formula  space group  system  method  remark  result  experiment
ScGd3C  Pm-3m, #221  -  sX-LDA  -  largest spin moment on one atom 7.230 μB  -
Zn7Se2Te5  R3m, #160  -  N12  -  hole mass (harmonic mean over directions) 0.237 m_e  -
ZrAu2Zn  P4/mmm  -  GGA-PBEsol  doubtful  Drude plasma energy (along c) 5.268 eV  -
AuRbC2  P4_2/mmc, #131  -  WC  -  energy of formation 0.3 eV/atom  -
Sn2YCd  P4/mmm, #123  -  HSE  -  energy of formation -0.5 eV/atom  -
TiWNbC3  Amm2, #38  -  MS-B86bl  -  energy of formation -0.1 eV/atom  -
BeLiVO4  I-4  -  DFT-LDA  -  elastic constant C33 112.9 GPa; elastic constant C44 46.50 GPa; Poisson's ratio (Hill average) 0.237; longitudinal speed of sound in a polycrystal 6.368 km/s; transverse speed of sound in a polycrystal 3.736 km/s; elastic Debye temperature 562.8 K  -
Ru3Ta  P6_3/mmc, #194  -  HSE  without LO-TO splitting  top optical phonon 240 cm-1  -
Sc3S2  R-3m, #166  -  HSE12  -  theoretical band gap 0.0 eV  -
Al3PAs2  Imm2, #44  under an applied pressure of 2 GPa  GGA-PBEsol  without LO-TO splitting  top optical phonon 431 cm-1  -
B2 RbH  -  -  DFT-LDA  -  theoretical smallest direct gap 2.952 eV  RbH (Fm-3m): band gap = 4.91 eV (powder, optical transmission)
Ga2Fr2Sb2O  C2/m, #12  -  r2SCANh  -  theoretical band gap 1.0 eV  -
IrRuSc2  Fm-3m, #225  -  r²SCAN  -  elastic constant C44 70.73 GPa; Poisson's ratio (Hill average) 0.296; longitudinal speed of sound in a polycrystal 5.322 km/s; transverse speed of sound in a polycrystal 2.864 km/s; elastic Debye temperature 374.2 K  -
LuGe2TaO8  I-4, #82  in the ScGe2TaO8 lattice  HSE  -  theoretical smallest direct gap 5.353 eV  -
LaSeCl  Pnma  -  r²SCAN  without LO-TO splitting  top optical phonon 234 cm-1  -
Si3Ge2Sn  I-4m2, #119  uniaxial strain ε = -1.2% along [001]  OFR2  -  energy relative to the unstrained cell 0.712 meV/atom; uniaxial stress, positive in tension -1.110 GPa  -
beta-TeO3  -  under an applied pressure of 2 GPa  TASK  -  theoretical smallest direct gap 2.464 eV  -
HfTa2AsP2  Amm2, #38  -  r²SCAN  -  electron-phonon coupling constant λ 0.451; electrons' mean free path at 300 K 3.599 nm  -
In3Nb  I4/mmm, #139  -  r2SCAN+SOC  -  density of states within about 0.2 eV of the Fermi level 0.169 states/eV per atom  -
PdMgTe  F-43m, #216  -  HSE  -  theoretical band gap 0.0 eV  -
InNbZr2  P4/mmm, #123  -  OFR2  -  volume 21 Å³/atom  -
CrHf4  I4/m, #87  -  PBEsol+DMFT  -  largest lasting moment of a d shell in the paramagnet 0.551 μB; largest instantaneous moment of a d shell 1.946 μB; mass enhancement of the quasiparticles 1.163  -
K2SCl6  C2/m, #12  -  HISS  -  theoretical smallest direct gap 3.406 eV  -
Mo5Ti3  Amm2, #38  -  PET-OMat-S (machine-learned potential)  -  lowest optical phonon at the zone centre (negative if imaginary) 126.6 cm⁻¹  -